Simulation summary

Q: What does r2SCAN+rVV10 give for a neutral copper-on-indium antisite in CuInAl4O8 (F-43m) (56-atom supercell)?
A: The theoretical width of the largest electronic gap close to E_F is 1.060 eV and the theoretical E_gap (HOMO-LUMO) is 0.000 eV.

Task: estimate the B1WC result for an indium-on-gadolinium substitution in GdCuO2 (P6_3/mmc) (on 1 of 8 sublattice sites).
Answer: theoretical width of the largest electronic gap close to E_F 3.062 eV, theoretical E_gap (HOMO-LUMO) 3.062 eV, net spin magnetisation per cell 49 μ_B and maximum local spin moment 6.822 μ_B

Q: What does HSE06+D3(BJ) give for a neutral missing bromine atom (site 2 of 3) in TiBr2I (Amm2) (32-atom supercell)?
A: The theoretical width of the largest electronic gap close to E_F is 1.479 eV and the theoretical E_gap (HOMO-LUMO) is 0.000 eV.

Task: estimate the r2SCAN0 result for Rb2CaThSe4 (P2/m).
Answer: theoretical width of the largest electronic gap close to E_F 3.711 eV and theoretical E_gap (HOMO-LUMO) 3.711 eV

Q: What does r2SCAN+rVV10 give for a zinc-on-silicon substitution in Bi4Si3O12 (I-43d) (on 1 of 6 sublattice sites)?
A: The theoretical width of the largest electronic gap close to E_F is 4.066 eV and the theoretical E_gap (HOMO-LUMO) is 0.000 eV.
Measurements on undoped Bi4Si3O12 (I-43d) find an optical gap of 4.35 eV (single crystal, transmission cut-off wavelength).

Q: What does RS-DDH give for a gallium-on-boron substitution (site 5 of 5) in AlB5N6 (P3m1) (doped with 20% gallium)?
A: The theoretical width of the largest electronic gap close to E_F is 4.404 eV and the theoretical E_gap (HOMO-LUMO) is 4.404 eV.

Task: estimate the DFT-PBEsol result for an yttrium-on-lanthanum substitution in La2FeSnO6 (R-3) (on 1 of 6 sublattice sites) (remark: not the ground state).
Answer: theoretical width of the largest electronic gap close to E_F 0.687 eV and theoretical E_gap (HOMO-LUMO) 0.043 eV

Task: estimate the DFT-r2SCAN result for Ga6N5P (R3).
Answer: theoretical width of the largest electronic gap close to E_F 1.599 eV and theoretical E_gap (HOMO-LUMO) 1.599 eV

Task: estimate the DFT-PBEsol result for a vanadium-on-cadmium substitution (site 1 of 2) in ordered Mg0.4Cd0.6Te (Cm) (on 1 of 9 sublattice sites) (remark: doubtful).
Answer: theoretical width of the largest electronic gap close to E_F 0.546 eV
When Mg0.4Cd0.6Te (alloy, F-43m) is measured, the band gap is 2.35 eV (film, 5 K).

Task: estimate the r2SCAN+rVV10 result for a tin-on-titanium substitution in ordered TiCl1.5I1.5 (Amm2) (on 1 of 8 sublattice sites) (remark: doubtful: the cells may differ in a second way, such as a distortion that only some of them made, so their differences needn't come from the stated change).
Answer: theoretical width of the largest electronic gap close to E_F 0.352 eV and theoretical E_gap (HOMO-LUMO) 0.352 eV

Task: estimate the BLYP result for a lead-on-silver substitution in AgHg2AlS4 (I-42m) (on 1 of 5 sublattice sites).
Answer: theoretical width of the largest electronic gap close to E_F 0.586 eV and theoretical E_gap (HOMO-LUMO) 0.000 eV

Task: estimate the DFT-HSE06 result for an ultrathin sheet of Pt3TeS4Se.
Answer: theoretical width of the largest electronic gap close to E_F 2.243 eV and theoretical E_gap (HOMO-LUMO) 2.243 eV

Q: What does AM05 give for a neutral Ar interstitial in KCu2TaSe4 (Pm) (32-atom cell)?
A: The theoretical width of the largest electronic gap close to E_F is 1.717 eV and the theoretical E_gap (HOMO-LUMO) is 1.717 eV.

Q: What does DFT-HSE06 give for a neutral missing titanium atom (5-fold site) in Ti3SiO8 (Cm) (36-atom supercell) (remark: doubtful)?
A: The theoretical width of the largest electronic gap close to E_F is 2.090 eV.

Q: What does DD-r2SCANH give for a neutral missing oxygen atom (site 2 of 4) in CaPbSn2O6 (Amm2) (30-atom supercell)?
A: The theoretical width of the largest electronic gap close to E_F is 3.310 eV and the theoretical E_gap (HOMO-LUMO) is 3.310 eV.

Q: What does DFT-PBEsol give for Cu2BiInSe4 (I-42m)?
A: The theoretical width of the largest electronic gap close to E_F is 0.633 eV and the theoretical E_gap (HOMO-LUMO) is 0.633 eV.

Q: What does DSH give for a neutral missing iodine atom (site 2 of 2) in RbScTl2I6 (R3) (30-atom supercell)?
A: The theoretical width of the largest electronic gap close to E_F is 2.197 eV, the theoretical E_gap (HOMO-LUMO) is 1.165 eV, the net spin magnetisation per cell is 1 μ_B and the maximum local spin moment is 0.815 μ_B.

Q: What does DD-RSH-CAM give for a neutral missing fluorine atom (10-fold site) in SrPb2F6 (Immm) (36-atom supercell)?
A: The theoretical width of the largest electronic gap close to E_F is 4.362 eV, the theoretical E_gap (HOMO-LUMO) is 2.638 eV, the net spin magnetisation per cell is 1 μ_B and the maximum local spin moment is 0.096 μ_B.

Task: estimate the DFT-HSE06 result for Te substituting for I (site 2 of 2) in K2NaYI6 (R3) (1 in 18).
Answer: theoretical width of the largest electronic gap close to E_F 2.294 eV, theoretical E_gap (HOMO-LUMO) 1.294 eV, net spin magnetisation per cell 1 μ_B and maximum local spin moment 0.617 μ_B

Task: estimate the GW (G0W0@r2SCAN) result for Ag2SiS3 (Cc).
Answer: theoretical width of the largest electronic gap close to E_F 2.290 eV and theoretical E_gap (HOMO-LUMO) 2.290 eV

Task: estimate the DD-RSH-CAM result for a neutral Al-on-S antisite (site 3 of 3) in Al2S3 (C2/m) (60-atom cell).
Answer: theoretical width of the largest electronic gap close to E_F 1.411 eV, theoretical E_gap (HOMO-LUMO) 1.411 eV, net spin magnetisation per cell 1 μ_B and maximum local spin moment 0.168 μ_B
In experiments on undoped Al2S3 (α, P61), the band gap is 4.1 eV (300 K).

Task: estimate the HSE06+D3(BJ) result for InSiTe3 (P-31m).
Answer: theoretical width of the largest electronic gap close to E_F 0.776 eV and theoretical E_gap (HOMO-LUMO) 0.776 eV

Task: estimate the r2SCAN+D4 result for a neutral La-on-Lu antisite (site 1 of 2) in La3LuO6 (R-3) (40-atom cell).
Answer: theoretical width of the largest electronic gap close to E_F 4.062 eV and theoretical E_gap (HOMO-LUMO) 4.062 eV

Task: estimate the MS0 result for Al substituting for Zn in MgZnO2 (P4/nmm) (1 in 8).
Answer: theoretical width of the largest electronic gap close to E_F 2.221 eV and theoretical E_gap (HOMO-LUMO) 0.000 eV
Measurements on Mg0.5Zn0.5O (alloy) find a band gap of 4.5 eV (film).

Task: estimate the DFT-HSE06 result for Sb substituting for S (site 1 of 3) in BaCu3InS4 (Ama2) (1 in 16).
Answer: theoretical width of the largest electronic gap close to E_F 1.454 eV and theoretical E_gap (HOMO-LUMO) 0.000 eV
Measurements on undoped BaCu3InS4 (Ama2) find a band gap of 2.02 eV (UV-vis diffuse reflectance).

Q: What does SCAN+rVV10 give for an arsenic-on-selenium substitution (next to 4 Zn) in MgZn2SSe2 (Imm2) (on 1 of 10 sublattice sites)?
A: The theoretical width of the largest electronic gap close to E_F is 1.696 eV and the theoretical E_gap (HOMO-LUMO) is 0.240 eV.

Q: What does DFT-HSE06 give for Ruddlesden-Popper Ba2ZrO4?
A: The theoretical width of the largest electronic gap close to E_F is 4.607 eV and the theoretical E_gap (HOMO-LUMO) is 4.607 eV.

Q: What does r2SCAN50 give for a mercury-on-gold substitution in CsAuZnTe2 (Cmme) (doped with 12.5% mercury) (remark: doubtful)?
A: The theoretical width of the largest electronic gap close to E_F is 2.849 eV.

Q: What does DFT-HSE06 give for an arsenic-on-oxygen substitution (site 3 of 5) in K2MgH4Cr2O10 (P-1) (on 1 of 20 sublattice sites) (remark: doubtful)?
A: The theoretical width of the largest electronic gap close to E_F is 1.429 eV.

Task: estimate the HSE06+D3(BJ) result for neutral interstitial sulfur in AsS (P2_12_12_1) (32-atom supercell).
Answer: theoretical width of the largest electronic gap close to E_F 2.114 eV and theoretical E_gap (HOMO-LUMO) 2.114 eV
Measurements on undoped AsS (realgar, P21/c) find a band gap of 2.5 eV.

Q: What does HISS give for Sn2Ge9Si (P3m1)?
A: The theoretical width of the largest electronic gap close to E_F is 0.300 eV and the theoretical E_gap (HOMO-LUMO) is 0.300 eV.

Task: estimate the sX-LDA result for HfSiO4 (I4_1/amd).
Answer: theoretical width of the largest electronic gap close to E_F 6.905 eV and theoretical E_gap (HOMO-LUMO) 6.905 eV
Measurements on HfSiO4 (amorphous) find a band gap of 6.0 eV.